1. cadmium monosulfide (CdS), film with its surfaces parallel to the (11-20) planes, about 8 Å thick, with Te for the outermost S: HSE06@PBE computed energy gap 2.6 eV
2. Ga₅N₂PSbAs (space group Cm): PW91 computed energy gap 0.0 eV
3. marcasite iron ditelluride, neutral Fe monovacancy, 24-atom cell: PBE mean outward NN displacement Δr around the defect 0.033 Å, largest displacement magnitude among host-lattice atoms 0.063 Å
4. WMo₃S₈ (tungsten molybdenum sulfide) (space group Pmm2), Br on the S site (site 4 of 4), 1 in 16: SCAN (remark: doubtful: it includes the strain energy of another functional's geometry) substitution energy 1.6 eV
5. HfTiSi2 (space group P21/m), Zr substituting for Hf, under +3% of biaxial strain in the (100) plane (on the ordered crystal's own axes), 25% Zr: PBE average DOS within approximately ±0.4 eV of the Fermi level 0.412 states/eV per atom
6. Sn₂SiGeO₈ (space group Immm): r2SCAN formation energy -2.0 eV/atom
7. HfZrTi₂Si₃Ge (space group Pm): PET-OMAD-S (machine-learned potential) transverse sound velocity v_t of the polycrystalline aggregate 3.580 km/s, Debye temperature from elastic wave velocities 468.4 K
8. WGeSi (space group I4mm), As on the Ge site, 1 in 9: rev-vdW-DF2 (remark: doubtful: it includes the strain energy of another functional's geometry) substitution energy 0.3 eV
9. Ga4AlP4As (space group Cm): GFN1-xTB (tight binding) volume per atom 22 Å³ per atom
10. NaTaO3 (space group R3c), (11-20) surface, 5.5 Å film: PBE0@PBE CBM depth below vacuum 1.0 eV
11. magnesium ditantalate (MgTa₂O₆) (space group P4₂/mnm), (100) surface plane, 9.5 Å film: HSE06@PBE computed minimum direct band gap 5.230 eV [experiment: MgTa2O6 (P42/mnm): optical gap = 4.28 eV (at an unstated temperature, from the absorption edge in transmission, on a single crystal)]
12. BaPbTi₂O₆ (barium lead titanium oxide) (space group Pmm2), neutral native O interstitial, 30-atom cell: PBEsol largest displacement magnitude among host-lattice atoms 0.491 Å
13. intermetallic Nb₂WMo (space group Cmm2): PET-OMAD-S (machine-learned potential) volume per atom 16 Å³ per atom
14. Na₅Cl₃I₂ (space group C2/m), (100) surface plane, 6.1 Å film: PBE ionisation energy 5.7 eV
15. WSSe, neutral S monovacancy (site 2 of 3) in a sheet, 27-atom cell, from the pure elements: PBE formation energy E_f 2.9 eV
16. yttrium orthoniobate (YNbO₄) (space group P2₁), (001) surface plane, 10.6 Å film: PBE computed minimum direct band gap 2.877 eV [experiment: bulk YNbO4 (C2/c): optical gap = 4.1 eV (absorbance spectrum)]